B₂MgS₃Se (space group #8) was studied in DFT (PBEsol), where its average electronic part of the relative permittivity equals 6.096 and its long-wavelength refractive index n∞ averaged over polarisation directions equals 2.469.
AsB₄P₃ (space group #215) was studied in GFN1-xTB (tight binding), where its hole effective mass (harmonic mean over directions) equals 0.224 m0, its G_VRH equals 132.9 GPa, its VRH Young's modulus equals 311.8 GPa, its maximum phonon frequency at Γ (simulation cell) equals 761.1 cm^-1, its ΔH_mix relative to BP (F4̄3m) and BAs (F4̄3m) equals 16.44 meV/atom and its polycrystalline Poisson's ratio ν (Hill average) equals 0.173.
CN₅Nb₄V₂ (space group #156) was studied in hybrid DFT (HSE06), where its near-Fermi-level density of states (DOS, window half-width ≈ 0.4 eV) equals 0.236 states/eV per atom.
MgO₂Zn (space group #166) was studied in hybrid DFT (HSE06), where its computed E_gap equals 4.44 eV. In the lab, Mg0.5Zn0.5O (alloy) shows a band gap of 4.5 eV (film).
Al₆AsP₃Sb₂ (space group #156) was studied in mBEEF, where its cell volume per atom equals 23.6 Å³/atom.
Within hybrid DFT (HSE06), BCaRh₂Zn₂ (space group #123) is found to have a formation energy from the elements of -0.60 eV atom⁻¹.
CsClF6 (space group R-3m) (-1% uniaxial strain along [11-20]) was studied in DFT-LDA, where its cell volume per atom equals 15.9 Å³/atom.
Within PBEsol+DMFT, MoRh₂W₃ (space group #42) is found to have a largest lasting magnetic moment of any d shell in the paramagnetic regime of 0.120 Bohr magnetons, a largest instantaneous d-electron local moment of 1.773 Bohr magnetons and a quasiparticle mass renormalisation of 1.044.
Within DFT (r2SCAN), Pt4Ag6LiAu (space group I4/mmm) is found to have a formation energy from the elements of -0.09 eV atom⁻¹.
Within DFT (r2SCAN), Al₅Ga₂P₇ (space group #160) is found to have a cell volume per atom of 20.5 Å³/atom.
BaF₆Zr (space group #67) was studied in mBEEF, where its cell volume per atom equals 15.3 Å³/atom. Experiment gives BaF6Zr (Cmme) a volume of 15.02 Å³/atom (293 K, diffraction).
Within WC, ZnAlGaSe3Te (space group P1) (remark: doubtful: it includes the strain energy of another functional's geometry) is found to have a ΔH_mix relative to ZnAl₂Se₃Te (P1) and ZnGa₂Se₃Te (P1) of 1.528 meV/atom.
Within DFT (r2SCAN), CuScSe₂ (space group #166) is found to have a formation energy from the elements of -1.18 eV atom⁻¹.
Within hybrid DFT (HSE06), InMgNiRh (space group #47) is found to have a computed E_gap of 0.00 eV.
Within DFT (PBEsol), CuMgRhSc (space group #216) (remark: doubtful: two programs disagree under PBEsol) is found to have an intrinsic resistivity at 300 K of 16.1 μΩ·cm.
Within hybrid DFT (HSE06), Ag₄AlGa₃Sc₄ (space group #44) is found to have a cell volume per atom of 18.7 Å³/atom.
Within PET-MAD-S 1.6 (machine-learned potential), Nb₃Ru (space group #71) (remark: without LO-TO splitting) is found to have a highest Γ-point phonon frequency of 224 cm^-1.
Within hybrid DFT (HSE06), CsK2Rb2F5 (space group C2/m) (-2% uniaxial strain along [001]) is found to have a computed minimum direct band gap of 7.802 eV.
NTa₃ (space group #187) was studied in PET-MAD-S 1.6 (machine-learned potential) (remark: without LO-TO splitting), where its highest Γ-point phonon frequency equals 587 cm^-1.
Within DFT (r2SCAN), AsPSiSr (space group #24) is found to have a cell volume per atom of 24.2 Å³/atom.
Cs2SeCl4Br2 (space group I4/mmm) (+3% biaxial strain in the (001) plane) was studied in DFT (r2SCAN), where its lowest optical phonon frequency at Γ (imaginary shown as negative) equals 39.54 cm^-1, its average electronic part of the relative permittivity equals 3.405, its long-wavelength refractive index n∞ averaged over polarisation directions equals 1.845 and its optical birefringence (extraordinary minus ordinary) equals 0.103.
CaO₂ (space group #63) ((001) biaxial strain, ε = +1.5%) was studied in PET-OMat-S (machine-learned potential), where its ΔE vs. the undeformed cell equals 2.587 meV/atom and its average in-plane normal stress (+ tensile, − compressive) equals 1.815 GPa.
Within DFT (PBEsol), Co₃Fe₆GeSi₂ (space group #12) (remark: doubtful: it relaxed to a cell whose proportions differ from the given one's by over 8%) is found to have a cell volume per atom of 10.9 Å³/atom.
Pb₇S₈Sn (space group #123) was studied in DFT (PBEsol), where its cell volume per atom equals 25.5 Å³/atom.